r²SCAN gives a (121)-oriented PrScO3 surface (space group Pnma, #62) a surface energy of 1.3 J/m².

Boltzmann equation in r²SCAN gives sulvanite Cu3NbSe4 (space group P-43m) a share of the lattice thermal conductivity that is tunnelling between modes at 300 K by the Boltzmann equation in r2SCAN of 1.22 %, a ratio of the best direction's lattice thermal conductivity to the worst's at 300 K by the Boltzmann equation in r2SCAN of 1.00, a lattice thermal conductivity in its worst direction at 300 K by the Boltzmann equation in r2SCAN of 5.63 W/(m K), a mean width of the phonons, as a share of their frequency, in r2SCAN at 300 K of 1.6 % and a mean lattice thermal conductivity in r2SCAN at 300 K of 5.63 W/(m K).

r²SCAN predicts that V10In6C (space group P-31m, #162) has a formation energy of 0.0 eV per atom.

Boltzmann equation in r²SCAN+rVV10 predicts that ordered CuTe0.5Se1.5 (space group Cc, #9) has a share of the lattice thermal conductivity that is tunnelling between modes at 300 K by the Boltzmann equation in r2SCAN of 17.99 %, a ratio of the best direction's lattice thermal conductivity to the worst's at 300 K by the Boltzmann equation in r2SCAN of 1.36, a lattice thermal conductivity in its worst direction at 300 K by the Boltzmann equation in r2SCAN of 0.85 W/(m K), a mean width of the phonons, as a share of their frequency, at 300 K by the Boltzmann equation in r2SCAN of 6.72 % and a mean lattice thermal conductivity in r2SCAN with dispersion forces at 300 K of 0.953 W/(m K).

HSE predicts that Ag2TeS (space group Cmc21) has a calculated band gap of 0.0 eV.

r²SCAN, with independent particles gives MnFeCo2 (space group Fm-3m, #225) a film's extinction coefficient k at 193 nm of 1.88, a film's refractive index n at 193 nm of 0.91 and a thickness for an optical density of 3 at 193 nm of 60 nm.

As measured, Co2SiO4 (Pnma) has a density of 4.63 g/cm³ (orthorhombic, 298 K). r²SCAN predicts that Co2SiO4 (space group Pnma) has a density of 4.77 g/cm³, an energy above competing phases of 47 meV/atom and a cohesive energy of 5.54 eV/atom.

r²SCAN predicts that V2Ru3Si (space group Cmmm, #65) has a shear modulus of 126 GPa and a Young's modulus of 326 GPa.

BEEF-vdW gives Zr3GaO (space group Cmcm, #63) (compare: mixture) a formation energy in BEEF-vdW of -1.348 eV per atom, a spread of the formation energy over BEEF-vdW's ensemble of 0.078 eV per atom, a spread of the energy above the mixture of its competing phases of 5 meV per atom and a share of the ensemble in which it lies below the mixture of its competing phases of 55 %.

Measurements on Zn5In2S8 (P3m1) find a band gap of 2.88 eV (powder, diffuse reflectance). Measurements on Zn5In2S8 (hexagonal) find a band gap of 2.84 eV. HSE predicts that Zn5In2S8 (space group P2, #3) has a calculated least direct gap of 2.67 eV and a calculated band gap with spin-orbit coupling of 2.66 eV.

r²SCAN predicts that the (11-20) surface of InSiO3 (space group P-31m) has a surface energy of 1.0 J/m².

PBEsol, with HSE06's band energies predicts that MgBeSe2 (space group I-42d, #122) has an acoustic phonons' share of the electrons' resistance, to the nearest 5% of 5 %, a momentum relaxation time of electrons of 44 fs, an electron mobility from full matrix elements, along the best axis of 220 cm²/(V s), a size of the Seebeck coefficient with 10¹⁸ electrons per cm³, by that model of 320 μV/K, an electrons' density-of-states mass on HSE06's bands of 0.38 mₑ and an electron mobility in the basal plane, where the crystal is tetragonal, trigonal or hexagonal of 220 cm²/(V s).

Meep, on r²SCAN gives ThRhCd2 (space group Cmcm, #63) a wire-grid extinction ratio at 193 nm of 12.3 dB and a wire-grid transmittance at 193 nm of 27 %.

r²SCAN predicts that a (11-20)-oriented Sr3Ta2O8 surface (space group R-3m, #166) has a surface energy of 0.8 J/m².

r²SCAN gives Ba3Pd2Au3 (space group Cmcm, #63) a density of 8.69 g/cm³, an energy above competing phases of 17 meV/atom, a cohesive energy of 3.79 eV/atom and a states at Fermi level of 0.31 per eV per atom.

r²SCAN+rVV10 predicts that Cs2S5 (space group P2_12_12_1, #19) has a largest acousto-optic figure of merit for longitudinal sound of 124.82 10⁻¹⁵ s³/kg, a largest Brillouin figure n⁷p²/ρv of 1150.1 10⁻⁹ m² s/kg and a change of the mean refractive index with pressure of 75.49 10⁻³ per GPa.

anisotropic Eliashberg theory in r²SCAN gives Ru5CuAl6 (space group P-3m1, #164) (spin-orbit: if heavy) a superconducting temperature by anisotropic Eliashberg theory in r2SCAN, with any correction for spin-orbit coupling of 0.0 K.

r²SCAN predicts that a (100)-oriented ordered In0.75Al1.25O3 surface (space group Ia-3d, #230) has a surface energy of 1.6 J/m².

r²SCAN predicts that Sc3Rh2Ga9 (space group Immm, #71) has a bulk modulus of 116 GPa.

HSE gives Mn3In2Cl8 (space group C2/m, #12) a calculated band gap of 4.2 eV.

r²SCAN+rVV10 gives Pr3SbTe2 (space group C2/m, #12) a least plasma energy over polarisations of 4.07 eV, a ratio of the second-greatest to the greatest of the three principal plasma energies of 0.98, a share of sunlight that a flat surface absorbs of 55 %, a transmittance of daylight through a film 10 nm thick of 62 %, a plasmonic quality −ε1/ε2 at 633 nm of 0.00 and a reflectance at 633 nm of 17 %.

r²SCAN+rVV10 predicts that a (0001)-oriented ZnB2C8N8 surface (space group P-3m1, #164) has an ionization energy of 10.1 eV.

GGA-PBEsol gives a (100)-oriented Ho5Tl2Sb2 surface (space group Cmce, #64) a work function of 4.0 eV.

Experimentally, SrNb2O6 (P21/c) has a static permittivity of 28 (polycrystal, 92% dense, 295 K, dielectric spectroscopy). r²SCANh gives monoclinic SrNb2O6 a static dielectric constant of 30.

r²SCAN gives Sc4TeS5 (space group C2/m) a shear modulus of 32 GPa and a Young's modulus of 79 GPa.

Ziman's formula (on r²SCAN's electron-phonon coupling, with PBEsol's spin-orbit correction) gives Hf3InC2 (space group P6_3/mmc, #194) a rise of the phonon-limited resistivity with temperature at 300 K in r2SCAN, with any correction for spin-orbit coupling of 0.397 % per K.

r²SCAN+rVV10 gives Li2Sn2S3 (space group C2/m, #12) a formation energy of -0.9 eV per atom.

r²SCAN gives BaCuGe (space group P-6m2, #187) a bulk modulus of 51 GPa.

HSE predicts that Cu2Te3 (space group C2/m) has a density of 7.07 g/cm³ and an energy above competing phases of 85 meV/atom.

r²SCAN predicts that Heusler Ru2VGa has a shear modulus of 131 GPa and a Young's modulus of 337 GPa.

Boltzmann equation in r²SCAN, with S's mass set to 127.6 gives Y2Se2S (space group Immm) (temperature: 300, mass of: S, mass: 127.6) a share of the lattice thermal conductivity that is tunnelling between modes at 300 K by the Boltzmann equation in r2SCAN, with one element's mass changed of 1.60 %, a share of the heat-carrying phonons' scattering that is by four-phonon collisions at 300 K by the Boltzmann equation in r2SCAN, with one element's mass changed of 9.5 %, a free path beyond which half of the heat is carried at 300 K by the Boltzmann equation in r2SCAN, with one element's mass changed of 29.0 nm, a lattice thermal conductivity along a at 300 K by the Boltzmann equation in r2SCAN, with one element's mass changed of 9.15 W/(m K), a lattice thermal conductivity along b at 300 K by the Boltzmann equation in r2SCAN, with one element's mass changed of 7.60 W/(m K) and a lattice thermal conductivity along c at 300 K by the Boltzmann equation in r2SCAN, with one element's mass changed of 3.92 W/(m K).

r²SCAN+rVV10 gives a (103)-oriented Sc2Se3 surface (space group Fddd, #70) a surface energy of 0.6 J/m².